Computed values

Q: What does HSE06 hybrid DFT give for CaMgPH (R-3m) (+1% biaxial strain in the (0001) plane)?
A: The volume is 18.8 Å³ per atom.

Q: What does BEEF-vdW give for Cs<sub>2</sub>YScSe<sub>4</sub> (P-3m1, no. 164) (+2.4% biaxial strain in the (11-20) plane)?
A: The energy relative to the unstrained cell is 7.794 meV/atom and the mean in-plane stress, positive in tension is 1.621 GPa.

Q: What does DFT (PBEsol) give for Sc4ZnAuAg6 (I4mm)?
A: The formation energy is -0.41 eV per atom.

Q: What does mTASK give for C<sub>5</sub>FeO<sub>5</sub> (C2/c, no. 15) (at 4 GPa)?
A: The mean electron effective mass is 3.30 electron masses.

As measured, Sb2S3 (Pnma) has a = 11.311, b = 3.836, c = 11.229 Å (diffraction, on the paper's own axes) and a density of 4.6 g/cm³ (black, 298 K).
Task: estimate the r2SCAN+D3(BJ) result for stibnite (Sb<sub>2</sub>S<sub>3</sub>).
Answer: lattice constant a 11.44 Å, lattice constant b 3.835 Å, lattice constant c 11.15 Å, density 4.612 g/cm³, mean distance to the nearest neighbour 2.507 Å and shortest distance from S to its first shell of neighbours 2.468 Å

Q: What does PBEsol+DMFT give for Co<sub>3</sub>Pd<sub>5</sub> (P2/m, no. 10) (remark: not the ground state)?
A: The largest lasting moment of a d shell in the paramagnet is 1.858 μB and the largest instantaneous moment of a d shell is 1.989 μB.

Task: estimate the HSE06 hybrid DFT result for PdSnBiSb (Pm).
Answer: calculated band gap 0.00 eV

Task: estimate the r2SCAN meta-GGA result for KBaAgHfS<sub>4</sub> (P-42c, no. 112).
Answer: calculated smallest direct gap 1.983 eV

Q: What does r2SCAN0 give for Al4SeS3 (Cm)?
A: The calculated band gap is 2.88 eV.

Task: estimate the PET-OMAD-S (machine-learned potential) result for HfTiNbSn (P4mm, no. 99) (-0.8% biaxial strain in the (001) plane).
Answer: volume 18.8 Å³ per atom

Task: estimate the r2SCAN meta-GGA result for Fe<sub>6</sub>In<sub>2</sub>N (Fm-3m, no. 225).
Answer: largest spin moment on one atom 2.680 μB

Q: What does MACE-MPA-0 (machine-learned potential) give for CaNi<sub>2</sub>AlIn (I-4m2, no. 119)?
A: The bulk modulus is 69 GPa.

Q: What does HSE06 hybrid DFT give for SrCaIr3Rh (R-3m) (remark: doubtful: it includes the strain energy of another functional's geometry)?
A: The formation energy is -0.37 eV per atom.

Q: What does r2SCAN+SOC give for KAuBa2Sb2 (P-6m2)?
A: The density of states within about 0.4 eV of the Fermi level is 0.487 states/eV per atom.

Q: What does HSE06 hybrid DFT give for Ba3Sr2CdO6 (C2)?
A: The calculated smallest direct gap is 3.859 eV.

Task: estimate the sX-LDA result for Sn<sub>3</sub>Ge<sub>5</sub>Se<sub>8</sub> (P1, no. 1).
Answer: calculated smallest direct gap 1.175 eV

Task: estimate the GFN1-xTB (tight binding) result for Ge (Ia-3).
Answer: density of states within about 0.2 eV of the Fermi level 0.253 states/eV per atom

Task: estimate the rVV10 result for B2 USb.
Answer: net magnetic moment 1.46 μB per atom

Q: What does vdW-DF-C09 give for BaAg<sub>2</sub>SiS<sub>3</sub>Se (Cmc2<sub>1</sub>, no. 36)?
A: The hole mass (harmonic mean over directions) is 0.490 m_e.

Task: estimate the rev-vdW-DF2 result for CrGaSe<sub>3</sub> (P2<sub>1</sub>/m, no. 11) (spins ferromagnetic).
Answer: largest spin moment on one atom 2.933 μB

Task: estimate the DFT-LDA result for Y5ScGa2O2 (Amm2).
Answer: calculated band gap 0.00 eV

Q: What does HSE06 hybrid DFT give for SrCo<sub>2</sub>O<sub>3</sub> (Cmmm, no. 65) (+3.38% shear strain between [001] and [010]) (remark: doubtful)?
A: The largest spin moment on one atom is 0.935 μB.

Q: What does PET-OMat-S (machine-learned potential) give for Co<sub>5</sub>Cu<sub>4</sub>Ge<sub>2</sub>Sb (P3m1, no. 156)?
A: The bulk modulus is 142 GPa.

Task: estimate the HSE12s result for Ir<sub>5</sub>GaAl<sub>4</sub> (P4/mmm, no. 123).
Answer: volume 13.3 Å³ per atom

Task: estimate the SCAN0 result for Mg<sub>3</sub>Zn<sub>3</sub>S<sub>2</sub>Se<sub>4</sub> (P3m1, no. 156).
Answer: calculated band gap 3.91 eV

Q: What does HSE06 hybrid DFT give for AuAlTiSe<sub>4</sub> (I-4, no. 82)?
A: The formation energy is -0.79 eV per atom.

Q: What does MACE-MPA-0 (machine-learned potential) give for Ba<sub>2</sub>SeTe (P4/nmm, no. 129)?
A: The volume is 47.7 Å³ per atom.

Task: estimate the r2SCAN meta-GGA result for Zr<sub>2</sub>Co<sub>2</sub>GeSb (I-42d, no. 122).
Answer: density of states within about 0.4 eV of the Fermi level 1.132 states/eV per atom

Task: estimate the MACE-MPA-0 (machine-learned potential) result for TbPt2Si2 (I4/mmm).
Answer: volume 17.2 Å³ per atom

Q: What does DFT (PBEsol) give for Mg4SeSTe2 (P1) (remark: doubtful)?
A: The hole mass (harmonic mean over directions) is 0.505 m_e.

Q: What does HSE06 hybrid DFT give for Ca<sub>2</sub>LaLuCu<sub>2</sub>Se<sub>6</sub> (Pm, no. 6)?
A: The calculated smallest direct gap is 1.427 eV.

Experimentally, TiO2 (P42/mnm) has a volume of 10.41 Å³/atom (diffraction).
Q: What does GFN1-xTB (tight binding) give for TiO<sub>2</sub> (I4<sub>1</sub>/amd, no. 141)?
A: The volume is 21.2 Å³ per atom.